compound; space group; system; method; remark; result; experiment
Ir2VZn; No. 123; at 2 GPa; PET-MAD-S 1.6 (machine-learned potential); -; lowest optical phonon frequency at Γ (imaginary shown as negative) 88.68 1/cm; -
L12 Ir3Nb; -; +1% uniaxial strain along [110]; r²SCAN+D3(BJ)-ATM; -; "DOS within ~0.2 eV of EF 0.347 states/eV per atom; average electron speed at the Fermi level 6.563 10⁵ m/s; strain energy 2.586 meV atom⁻¹; σ_uniaxial (tensile > 0) 5.514 GPa"; -
Al2CaGeO8Si; No. 143; -; SevenNet-l3i5 (machine-learned potential); -; cell volume per atom 13.7 Å3/atom; -
CdAg; P4/nmm; on the lattice of AuAg; r2SCAN; -; "DOS within ~0.2 eV of EF 0.255 states/eV per atom; average electron speed at the Fermi level 12.48 10⁵ m/s; Drude plasma energy ħω_p averaged over directions 9.217 eV; unscreened plasma energy in the basal plane 9.354 eV; ωp ∥ c 8.936 eV; direction-averaged ρλ 8.729 10⁻¹⁶ Ω m²"; -
IrSe4Sn; No. 12; -0.8% biaxial strain in the (100) plane; r²SCAN+D3(BJ); without LO-TO splitting; highest phonon wavenumber at q = 0 (without LO–TO splitting) 223 1/cm; -
CuAgAl2C2O2Cl8; P1; -0.75% uniaxial strain along [010]; DD-RSH-CAM; -; calculated min. direct gap 8.381 eV; -
CuTa2; No. 69; -; HSE06; -; bulk modulus K 178 GPa; -
CdZn3Hg2S5Se; Cm; +1.2% biaxial strain in the (001) plane; Stillinger-Weber (force field); without LO-TO splitting; highest phonon wavenumber at q = 0 (without LO–TO splitting) 442 1/cm; -
GeIn4O8; No. 12; -; r2SCAN; -; "volumetric mass density 6.354 g cm⁻³; average nearest-neighbor distance ⟨dNN⟩ 2.002 Å; unit cell dimension a 12.96 Å; unit-cell parameter b 3.234 Å; lattice parameter c 10.18 Å; β (conventional cell) 126.1 degrees"; -
AgMgP; No. 129; -; PET-MAD-S 1.6 (machine-learned potential); -; "G_Hill 35.46 GPa; E_VRH 93.17 GPa; elastic stiffness constant C11 136.0 GPa; elastic stiffness constant C12 45.99 GPa; elastic stiffness constant C13 64.89 GPa; elastic stiffness constant C33 128.2 GPa"; -
H2NNa; No. 113; -1.5% biaxial strain in the (001) plane, other dimensions held; DD-RSH-CAM; -; calculated band-gap energy 6.21 eV; -
MgMoO4; Cmcm; -; vdW-DF-cx; -; calculated min. direct gap 3.820 eV; MgMoO4 (C2/m): band gap 4.97 eV (single crystal, optical absorption edge)
L12 AlPt3; -; -1.2% biaxial strain in the (001) plane; r2SCAN; without LO-TO splitting; highest phonon wavenumber at q = 0 (without LO–TO splitting) 224 1/cm; -
Ba2CdO3; No. 164; -; WC; -; harmonic mean of the directional hole effective masses 0.936 m_0; -
CaTe2Zn; No. 162; -; r²SCAN+SOC; -; cell volume per atom 28.5 Å3/atom; -
CsLaO6Ti2; No. 12; -; SCAN; doubtful; harmonic mean of the directional hole effective masses 1.571 m_0; -